Simulation summary

hybrid DFT (HSE06) predicts that a (100) slab of ordered Ga0.5Al0.5Sb (No. 31) (film 4.3 angstroms in thickness) has a theoretical minimum direct band gap of 2.042 eV.

hybrid DFT (HSE06) predicts that a (100) slab of Al1 In4 P3 Sb2 (No. 119) (film 4.3 angstroms in thickness) has a theoretical minimum direct band gap of 1.539 eV.

hybrid DFT (HSE06) predicts that a (100) slab of LaVO4 (lanthanum vanadium oxide) (No. 125) (film 8.6 angstroms in thickness) has a theoretical minimum direct band gap of 4.503 eV.

DFT-PBEsol gives the (11-20) surface of Rb4BeP2 (R-3m) (5.7 Å film) a theoretical minimum direct band gap of 0.522 eV.

HISS+SOC predicts that a sheet of Sb2SSeI2 (Pm) (1 layer) has a theoretical minimum direct band gap of 2.201 eV and an orientationally averaged effective hole mass (harmonic average) of 0.755 m0.

SCAN gives AgAlSe2 (R-3m) a theoretical minimum direct band gap of 1.722 eV. As measured, AgAlSe2 (chalcopyrite, I-42d) has a band gap of 2.55 eV.

r2SCAN+D3(BJ) predicts that a nanosheet of Al1 Ga1 S1 Se1 (No. 164) (2 monolayers) has a theoretical minimum direct band gap of 2.869 eV.

hybrid DFT (HSE06) predicts that a (010) slab of MgCdHg3Te5 (magnesium cadmium mercury telluride) (No. 44) (film 4.6 angstroms in thickness) has a theoretical minimum direct band gap of 2.199 eV.

HSE06+D3 gives 12H-CdI2 (No. 164) a theoretical minimum direct band gap of 3.452 eV. When CdI2 (P63mc) is measured, the smallest direct gap is 3.8 eV (at an unstated temperature, by optical reflectivity, on a single crystal).

HSE12 gives a (010) slab of Cu2CdIn2Se5 (copper cadmium indium selenide) (No. 8) (film 4.1 angstroms in thickness) a theoretical minimum direct band gap of 2.134 eV.

DFT (r2SCAN) gives a (100) slab of Cd1 Hg4 S2 Se3 (No. 119) (film 6.4 angstroms in thickness) a theoretical minimum direct band gap of 0.944 eV.

r2SCAN+D4 predicts that a (110) slab of Ca2AuN (calcium gold nitride) (No. 63) (film 3.4 angstroms in thickness) has a theoretical minimum direct band gap of 0.849 eV.

hybrid DFT (HSE06) predicts that a (010) slab of O3 Si1 Zn1 (No. 30) (film 7.2 angstroms in thickness) has a theoretical minimum direct band gap of 4.566 eV.

DFT-PBEsol predicts that a (11-20) slab of rhombohedral SrUO4 (film 5.8 angstroms in thickness) has a theoretical minimum direct band gap of 1.835 eV.

hybrid DFT (HSE06) gives CdAs2 (cadmium arsenide) (No. 33) a theoretical minimum direct band gap of 1.612 eV.

hybrid DFT (HSE06) gives Ca2Ti2SnO8 (calcium titanium tin oxide) (No. 12) a theoretical minimum direct band gap of 4.864 eV.

hybrid DFT (HSE06) gives the (001) surface of SnS (P4/nmm) (17.2 Å film) a theoretical minimum direct band gap of 1.216 eV. Experimentally, bulk SnS (orthorhombic puckered-layer (Pmcn), Pnma) has a smallest direct gap of 1.28 eV (300 K, polarized reflection/transmission).

HSE06+D3 predicts that a nanosheet of In2Te3 (indium telluride) (No. 12) (2 monolayers) has a theoretical minimum direct band gap of 1.493 eV. When bulk In2Te3 (F-43m) is measured, the smallest direct gap is 1.14 eV (298 K).

HSE03 predicts that the (11-20) surface of Cs2PtF6 (P-3m1) (6.2 Å film) has a theoretical minimum direct band gap of 4.584 eV.

hybrid DFT (HSE06) predicts that a (100) slab of CsBeF3 (cesium beryllium fluoride) (No. 19) (film 7.2 angstroms in thickness) has a theoretical minimum direct band gap of 8.057 eV.

hybrid DFT (HSE06) predicts that a (010) slab of Mg3 S2 Se1 (No. 9) (film 12.2 angstroms in thickness) has a theoretical minimum direct band gap of 4.053 eV.

DFT (r2SCAN) predicts that MgBeSn2As4 (magnesium beryllium tin arsenide) (No. 82) has a theoretical minimum direct band gap of 0.905 eV.

HISS gives a thin (001)-oriented layer of RbNaCdO2 (rubidium sodium cadmium oxide) (approximately 7 Å thick, indexed in the ordered unit cell, with K on the outermost Rb sites) a theoretical minimum direct band gap of 3.316 eV.

r2SCAN+rVV10 predicts that HfNiSi (hafnium nickel silicide) (No. 166) has a theoretical minimum direct band gap of 0.358 eV.